Computed values

Within r2SCAN, GaNiY2Ge5 (Amm2, orthorhombic) is found to have an atomic volume of 19 Å3/atom.
GaY2Te (Cmcm, orthorhombic) was studied in r2SCAN, where its atomic volume equals 27 Å3/atom.
Within r2SCAN, Al2Zr4S (C2/m, monoclinic) is found to have an atomic volume of 20 Å3/atom.
Zn3(AsO4)2·4H2O (P-1, triclinic) was studied in HSE06, where its atomic volume equals 10 Å3/atom.
When AuNaTe (P63/mmc) is measured, the volume is 25.54 Å³/atom (diffraction). AuNaTe (P63/mmc, hexagonal) was studied in HSEsol, where its atomic volume equals 26 Å3/atom.
V7RhAg8F48 (R-3, rhombohedral) was studied in r2SCAN, where its atomic volume equals 14 Å3/atom.
Within r2SCAN+rVV10, GaNaGeS4 (P21/c, monoclinic) is found to have an atomic volume of 25 Å3/atom.
ordered Ga0.5Al1.5O3 (R-3, rhombohedral) was studied in r2SCAN, where its atomic volume equals 9 Å3/atom.
AlZn2Mo3N (Fd-3m, cubic) was studied in r2SCAN, where its atomic volume equals 13 Å3/atom.
PbUO4 (lead uranate) (Pbcm, orthorhombic) was studied in r2SCAN+rVV10, where its atomic volume equals 15 Å3/atom.
BiLuO2 (R-3m, rhombohedral) was studied in r2SCAN, where its atomic volume equals 18 Å3/atom.
In experiments on Th2Zn17 (R-3m), the volume is 16.35 Å³/atom (diffraction). Within r2SCAN, Th2Zn17 (R-3m) is found to have an atomic volume of 16 Å3/atom.
NaSnSbTe3 (C2/m) was studied in r2SCAN+rVV10, where its atomic volume equals 31 Å3/atom.
Within r2SCAN, Co24U16Si7 (P-3m1, trigonal) (NSP calculation) is found to have an atomic volume of 14 Å3/atom.
Within r2SCAN+rVV10, Cu2HgSnTe2Se2 (C2) is found to have an atomic volume of 27 Å3/atom.
When LuRh3B (Pm-3m) is measured, the volume is 13.99 Å³/atom (diffraction). LuRh3B (Pm-3m) was studied in r2SCAN, where its atomic volume equals 14 Å3/atom.